Task: estimate the DFT-PBE result for InNaO [P4/mmm].
Answer: volume 18 Å³ per atom

Q: What does PBE+D3(BJ) give for Hf3V2S2Se8 [P3m1]?
A: The magnetic moment is 0.1 μB per atom.

Task: estimate the DFT-PBE result for ordered Cu₃Sn₀.₅Si₀.₂₅Ge₀.₂₅ [Fmm2] (-2% biaxial strain in the (010) plane).
Answer: volume 13 Å³ per atom

Q: What does DFT-r2SCAN give for wurtzite GaP?
A: The volume is 20 Å³ per atom.
Measurements on GaP (F-43m) find a volume of 20.24 Å³/atom (diffraction).

Q: What does DFT-HSE06 give for a sheet of HfSnS2Se2?
A: The theoretical smallest direct gap is 1.240 eV.

Q: What does HSE06@PBE give for Ruddlesden-Popper Sr2ZrO4 [I4/mmm] (-3% biaxial strain in the (001) plane)?
A: The theoretical smallest direct gap is 5.596 eV.

Q: What does PET-MAD-S 1.6 (machine-learned potential) give for MgZn₅O₆ [P3m1] (+1.5% uniaxial strain along [1-100])?
A: The volume is 12 Å³ per atom.

Q: What does SevenNet-0+D3(BJ) (machine-learned potential) give for Pb3HfTi2O9 [Cmmm]?
A: The volume is 13 Å³ per atom.

Q: What does MACE-MPA-0 (machine-learned potential) give for TiTaGe₂ [Pmm2] (+2% biaxial strain in the (100) plane)?
A: The volume is 17 Å³ per atom.

Task: estimate the PET-OMat-S (machine-learned potential) result for ordered Sc₀.₂₅In₀.₅Al₀.₂₅N [Fmmm].
Answer: bulk modulus 176 GPa

Task: estimate the DFT (LDA) result for PtNi₃Si₄ [R3] (+0.8% uniaxial strain along [0001]).
Answer: lattice constant a 6.448 Å, lattice constant c 7.894 Å, density 8.474 g/cm³, mean distance to the nearest neighbour 2.347 Å, shortest distance from Si to its first shell of neighbours 2.325 Å and longest distance from Si to its first shell of neighbours 2.987 Å

Q: What does GW (G0W0 from PBE) give for ordered In₀.₅Al₀.₅Sb [P4̄m2] (+2% biaxial strain in the (110) plane)?
A: The theoretical smallest direct gap is 0.815 eV.